Calculated properties

Compound & Symmetry & Case & experimental value & Theory & Remark & Result \\
\hline
Ti3Rh & Pm-3m & - & - & LDA & - & mean atomic volume 15.0 A^3/atom \\
InRu2Y3 & P4/mmm, No. 123 & - & - & BEEF-vdW & - & lowest Γ-point phonon frequency excluding acoustic modes (imaginary reported as negative) 65.59 cm^-1 \\
ZnHg2Mg3Te6 & P3m1, No. 156 & - & - & r2SCAN & doubtful & lattice thermal conductivity parallel to c (300 K) 0.769 W/m·K \\
Ru3CN2 & Amm2 & on the lattice of Ta3CN2 & - & PBEsol & without LO-TO splitting & ω_max(Γ) 657 cm^-1 \\
Hg6Se5S & C2, No. 5 & - & - & MACE-MPA-0+D3(BJ) (machine-learned potential) & - & E_form -0.20 eV/atom \\
Pt4Ta & I4/m, No. 87 & - & - & PBEsol & without LO-TO splitting & ω_max(Γ) 157 cm^-1 \\
ordered Ta0.8Nb0.2N & P-6m2, No. 187 & - & - & HSE06 & - & mean atomic volume 10.7 A^3/atom \\
SnInF5 & Immm, No. 71 & biaxially strained by -0.75% in the (001) plane & - & PBEsol & - & total energy per atom referenced to zero strain 0.735 meV/atom; ⟨σ∥⟩ (tension positive) -0.791 GPa \\
vanadium ditelluride (VTe2) & P-6m2, No. 187 & biaxially strained by -1% in the (0001) plane & - & r2SCAN & - & largest on-site spin moment 1.160 μ_B \\
Na2HfWO6 & R-3 & - & - & MACE-MPA-0 (machine-learned potential) & without LO-TO splitting & ω_max(Γ) 890 cm^-1 \\
AlAuTa & I4mm, No. 107 & - & - & PET-OMAD-S (machine-learned potential) & - & lowest Γ-point phonon frequency excluding acoustic modes (imaginary reported as negative) 87.75 cm^-1 \\
Pd2TiMg & Fm-3m, No. 225 & - & - & r2SCAN & - & E_form -0.62 eV/atom \\
zincblende Si0.5Ge0.5 & - & shear strain of +1.2% between the [001] and [110] directions & Si0.5Ge0.5 (diamond-type random alloy, Fd-3m): highest zone-centre phonon 490 cm⁻¹ (film, 300 K, Raman scattering) & GFN1-xTB (tight binding) & without LO-TO splitting & ω_max(Γ) 336 cm^-1 \\
CsHSe & P21/m, No. 11 & - & - & LDA & - & lowest Γ-point phonon frequency excluding acoustic modes (imaginary reported as negative) -180.8 cm^-1 \\
Y4BiP2Se & P2/m & - & - & HSE06 & - & E_form -1.74 eV/atom \\
Zn2Sn3SeSTe3 & Cm, No. 8 & - & - & HSE06 & - & calculated energy gap 0.86 eV \\
Zn2RhScLa2 & I4/mmm, No. 139 & - & - & SG4 & - & E_form -0.37 eV/atom \\
Zn4In3Pd & P4/mmm, No. 123 & - & - & PET-OMAD-S (machine-learned potential) & doubtful: it relaxed to a cell whose proportions differ from the given one's by over 8%; without LO-TO splitting & ω_max(Γ) 168 cm^-1 \\
full-Heusler SnRu2Ti & - & - & - & LDA & - & average DOS within approximately ±0.2 eV of the Fermi level 0.110 states/eV per atom \\
LaZrSbO6 & P312 & - & - & r²SCAN+D3(BJ)-ATM & - & effective mass of electrons 0.59 m₀ \\
V2AlZn5 & C222 & - & - & PBEsol & without LO-TO splitting & ω_max(Γ) 295 cm^-1 \\
cotunnite-type lead bromide & Pnma, No. 62 & P = 4 GPa & - & r2SCAN & - & Voigt–Reuss–Hill shear modulus 14.35 GPa; aggregate Young's modulus Y (VRH) 39.08 GPa; Poisson's ratio (Hill) 0.362; longitudinal sound velocity vl (polycrystalline) 3.013 km/s; shear sound speed (polycrystalline) 1.402 km/s \\
ordered Cd0.25Zn0.75Se0.75Te0.25 & Pmm2, No. 25 & - & - & Stillinger-Weber (force field) & - & Voigt–Reuss–Hill shear modulus 30.67 GPa; aggregate Young's modulus Y (VRH) 79.81 GPa; Poisson's ratio (Hill) 0.301; longitudinal sound velocity vl (polycrystalline) 4.424 km/s; shear sound speed (polycrystalline) 2.361 km/s; Debye temperature from elastic constants 267.1 K \\
InAl3SbAs3 & Pm & - & - & PBEsol & - & lowest Γ-point phonon frequency excluding acoustic modes (imaginary reported as negative) 45.31 cm^-1 \\
RuSrBa2S6 & I4/m, No. 87 & - & - & r2SCAN & - & E_form -1.40 eV/atom \\
ordered Sc2As0.5Sb0.5Bi & P2/m, No. 10 & - & - & PET-MAD-S 1.6 (machine-learned potential) & - & Voigt–Reuss–Hill shear modulus 38.82 GPa; aggregate Young's modulus Y (VRH) 96.92 GPa; Poisson's ratio (Hill) 0.248; longitudinal sound velocity vl (polycrystalline) 4.191 km/s; shear sound speed (polycrystalline) 2.426 km/s; Debye temperature from elastic constants 274.2 K \\
In4NAs3 & R3m & -0.8% biaxial strain in the (0001) plane & - & r2SCAN & - & lowest Γ-point phonon frequency excluding acoustic modes (imaginary reported as negative) 34.16 cm^-1 \\
AgLu2P2O & C2/m, No. 12 & - & - & r2SCAN & doubtful: the gap is so narrow that the bands may be crossed or inverted & calculated smallest valence-to-conduction band gap at the same k-point 0.148 eV \\
antiperovskite InSc3N & - & - & - & PBEsol & - & lowest Γ-point phonon frequency excluding acoustic modes (imaginary reported as negative) 153.4 cm^-1 \\
barium antimonate (BaSb2O6) & P4/mmm, No. 123 & biaxially strained by +2% in the (001) plane & - & HSE06 & doubtful & calculated smallest valence-to-conduction band gap at the same k-point 0.902 eV \\
Zr4InB2S & P-6m2 & - & - & PBEsol & - & E_form -0.89 eV/atom \\
TeO3 & R-3c & -2% biaxial strain in the (0001) plane & - & PET-MAD-S 1.6+D3(BJ) (machine-learned potential) & - & lattice thermal conductivity at 300 K, averaged over x, y and z 69.86 W/m·K; lattice thermal conductivity perpendicular to the c axis at 300 K 59.76 W/m·K; lattice thermal conductivity parallel to c (300 K) 90.05 W/m·K; direction-averaged lattice contribution to the thermal conductivity at 300 K with every element isotopically pure 73.15 W/m·K \\